Computed values

At the r²SCAN level, Li5CoNi2Si4 (space group P-3m1) shows a cell volume per atom of 11.9 Å³/atom.

According to r²SCAN, Pb2Pd3S2 (space group C2/m) has a cell volume per atom of 21.2 Å³/atom.

At the r²SCAN+U+rVV10 level, AgPdCrF6 (space group R3) shows a cell volume per atom of 13.6 Å³/atom.

According to r²SCAN+rVV10, Mo2Cs3Cl9 (space group P-3m1) has a cell volume per atom of 28.2 Å³/atom. As measured, Mo2Cs3Cl9 (P63/mmc) has a volume of 29.37 Å³/atom (diffraction).

According to GGA-PBE, YMgGa (space group P-62m) has a cell volume per atom of 22.7 Å³/atom. When it is measured, the volume is 22.47 Å³/atom (293 K, diffraction).

At the HSE level, MgK2F4 (space group I4/mmm) shows a cell volume per atom of 15.0 Å³/atom.

At the r²SCAN level, Mo3Li2Se4 (space group P1) shows a cell volume per atom of 18.8 Å³/atom.

At the r²SCAN level, VFeCuO5 (space group P-1) shows a cell volume per atom of 12.2 Å³/atom.

According to GGA-PBE, AlOs5Ta2B2 (space group P4/mbm) has a cell volume per atom of 13.2 Å³/atom.

According to r²SCAN+U, VTiO4 (space group Cm) has a cell volume per atom of 11.3 Å³/atom.

According to r²SCAN, HfOs2Si (space group Fm-3m) has a cell volume per atom of 14.8 Å³/atom.

At the r²SCAN level, Ir4KAs2 (space group Cmmm) shows a cell volume per atom of 19.6 Å³/atom.

At the r²SCAN level, CoK2H7 (space group P3m1) (NSP calculation) shows a cell volume per atom of 11.8 Å³/atom.

At the r²SCAN level, Al3AsP2 (space group P42/mmc) shows a cell volume per atom of 26.2 Å³/atom.

At the r²SCAN+rVV10 level, MnO4Se (space group P21/m) shows a cell volume per atom of 11.7 Å³/atom. Experiment gives MnO4Se (Pnma) a volume of 13.39 Å³/atom (diffraction).

At the r²SCAN+rVV10 level, Lu2CaTe4 (space group C2/m) shows a cell volume per atom of 33.5 Å³/atom.

According to r²SCAN, Bi2Ni3S2 (space group C2/c) has a cell volume per atom of 18.0 Å³/atom. Experimentally, Bi2Ni3S2 (C2/m) has a volume of 18.28 Å³/atom (diffraction).

At the r²SCAN+U level, BaFe2O4 (space group Ama2) shows a cell volume per atom of 16.3 Å³/atom. In experiments on BaFe2O4 (Cmc21), the volume is 15.40 Å³/atom (diffraction).

According to r²SCAN, BaTaS3 (space group P63/mmc) has a cell volume per atom of 23.7 Å³/atom. When BaTaS3 (P63/mmc) is measured, the volume is 23.31 Å³/atom (diffraction).

According to r²SCAN, Ag4GdLi5 (space group C2/m) has a cell volume per atom of 18.1 Å³/atom.

At the r²SCAN level, FeS (space group P42/mmc) shows a cell volume per atom of 18.1 Å³/atom. Experiment gives FeS (P-62c) a volume of 15.08 Å³/atom (294 K, diffraction).

At the r²SCAN level, Ru2KP2 (space group I4/mmm) shows a cell volume per atom of 20.2 Å³/atom.

At the r²SCAN level, NaVO5As (space group P21/c) shows a cell volume per atom of 11.8 Å³/atom.

According to HSEsol, PbRbSb (space group Imm2) has a cell volume per atom of 36.2 Å³/atom.